When Ba3ZrTi2Se9 (space group #99) is calculated with SevenNet-l3i5 (machine-learned potential), the wavenumber of the lowest-lying optical phonon at the Brillouin zone centre (negative if imaginary) is -70.01 cm-1.
When fluorite-type CoSi2 (space group Fm-3m) (-1.5% biaxial strain in the (110) plane) is calculated with GFN1-xTB (tight binding) (remark: without LO-TO splitting), the highest Γ-point phonon frequency is 358 cm-1.
When TaTiNb2Cu4 (space group #99) is calculated with vdW-DF2, the atomic volume is 16.1 Å3/atom.
When Rb2Pd3Se4 (space group Fddd) (+2% uniaxial strain along [010], other dimensions held) is calculated with PET-MAD-S 1.6 (machine-learned potential), the E_strain is 1.365 meV atom⁻¹ and the uniaxial tensile stress (negative in compression) is 0.783 GPa.
We ran PBEsol on NaLiHgTe2 (space group P-4m2) and found that its electron effective mass m* is 0.06 m0.
When Hf2CTe2 (space group #139) is calculated with r²SCAN+D3(BJ) (remark: doubtful), the N(E) within ~0.2 eV of E_F is 0.138 states/eV per atom.
We ran r²SCAN+rVV10 on Al3GaSb2As2 (space group #42) and found that its harmonic mean of the directional hole effective masses is 0.170 m0.
We ran rVV10 on ScFeBC (space group #99) (remark: doubtful: it includes the strain energy of another functional's geometry) and found that its heat of formation is -0.21 eV/atom.
When Al2AsSb (space group #115) is calculated with PET-MAD-S 1.6 (machine-learned potential), the bulk modulus B_0 is 58 GPa.
We ran HSE06 on a 2D sheet of WCrO6 (lattice parameters set to WMoO6 values) (remark: doubtful) and found that its calculated E_g^dir is 2.385 eV.
When NaCl-type InTe (+1% isotropic strain within the (001) plane) is calculated with PBE (remark: without LO-TO splitting), the highest Γ-point phonon frequency is 88 cm-1.
We ran PBEsol on KBiO2 (space group #166) (pressurized to 5 GPa) and found that its calculated E_g^dir is 1.627 eV.
We ran PBEsol on In2TeS (space group #166) and found that its atomic volume is 25.1 Å3/atom.
When LaBiAl2O6 (space group #164) is calculated with PBE, the calculated E_g^dir is 2.564 eV.
When Cs4TlVP4 (space group #23) is calculated with r²SCAN (remark: doubtful: it includes the strain energy of another functional's geometry), the heat of formation is -0.45 eV/atom.
When YTaAg3Ga3 (space group #115) (+1.5% biaxial strain in (110), no Poisson relaxation) is calculated with r²SCAN, the ⟨d_NN⟩ is 2.863 Å, the minimum distance from Y to its nearest neighbors is 3.041 Å and the distance from yttrium to the furthest atom in its first coordination sphere is 3.145 Å.
We ran SCAN on LiSbO3 (space group #148) (-1.5% isotropic strain within the (11-20) plane) and found that its atomic volume is 10.9 Å3/atom. Experimentally, unstrained LiSbO3 (Pnna) has a volume of 10.78 Å³/atom (diffraction).
We ran PBEsol+D3(BJ) on Al3P2As (space group #156) and found that its wavenumber of the lowest-lying optical phonon at the Brillouin zone centre (negative if imaginary) is 72.10 cm-1.
When PbWSe4 (space group #10) is calculated with rSCAN, the N(E) within ~0.2 eV of E_F is 0.328 states/eV per atom.
We ran PBE on SnGeSi4N8 (space group Pm) and found that its unit cell dimension a is 7.884 Å, its lattice parameter b is 3.033 Å, its cell parameter along the c axis is 8.010 Å, its calculated density is 4.136 g cm⁻³, its ⟨d_NN⟩ is 1.769 Å and its conventional unit-cell parameter β is 119.4 deg.
When CaTl3 (space group #221) is calculated with r²SCAN (remark: doubtful), the Fermi velocity averaged over the Fermi surface is 9.297 10⁵ m/s.
When TaW (space group Cmmm) (-2.4% biaxial strain in the (100) plane) is calculated with PBE, the N(E) within ~0.2 eV of E_F is 0.686 states/eV per atom, the Fermi velocity averaged over the Fermi surface is 6.709 10⁵ m/s, the E_strain is 22.45 meV atom⁻¹ and the mean biaxial stress (tension positive) is -9.604 GPa.
We ran PBEsol on Hg3S2Te (space group #156) (remark: without LO-TO splitting) and found that its highest Γ-point phonon frequency is 268 cm-1.
When Ta3TiVC5 (space group #107) is calculated with MACE-MPA-0 (machine-learned potential), the bulk modulus B_0 is 331 GPa.
When MnFeGe (space group #194) (-1% isotropic strain within the (0001) plane) is calculated with LAK, the N(E) within ~0.2 eV of E_F is 0.990 states/eV per atom, the spin polarization P close to the Fermi level is -67.31 % and the largest atomic spin magnetic moment is 3.277 μB.
We ran LDA on Be5Sc (space group #191) (-0.5% isotropic strain within the (0001) plane) and found that its N(E) within ~0.2 eV of E_F is 0.284 states/eV per atom, its E_strain is 0.445 meV atom⁻¹ and its mean biaxial stress (tension positive) is -1.355 GPa.
When Ag5CuSn2 (space group #6) (+2% isotropic strain within the (001) plane) is calculated with PBE, the unit cell dimension a is 5.236 Å, the lattice parameter b is 4.891 Å, the cell parameter along the c axis is 5.889 Å, the calculated density is 9.251 g cm⁻³, the ⟨d_NN⟩ is 2.902 Å and the minimum distance from Ag to its nearest neighbors is 2.882 Å.
We ran PBEsol on CaCo2P2 (space group #139) and found that its atomic volume is 13.6 Å3/atom.
When L21 Ni2MgSn is calculated with PBE, the calculated density is 7.328 g cm⁻³, the ⟨d_NN⟩ is 2.676 Å, the unit cell dimension a is 6.180 Å and the average of the 8 shortest interatomic distances from the Mg site is 2.676 Å. As measured, Ni2MgSn (Fm-3m) has a = 6.109 Å (Cu2AlMn type (L21)).
When WO3 (space group Cmcm) (-3% uniaxial strain along [100], other dimensions held) is calculated with HSE06@PBE, the calculated VBM–CBM gap is 2.95 eV. In the lab, unstrained WO3 (P21/c) shows a band gap of 2.7 eV.
When LaYAl2O6 (space group #121) is calculated with LDA, the calculated E_g^dir is 3.583 eV.
When GeSi3O8 (space group #10) (uniaxially strained by -2.4% along [100]) is calculated with rigid-ion Morse (force field), the E_strain is 5.817 meV atom⁻¹ and the uniaxial tensile stress (negative in compression) is -9.112 GPa.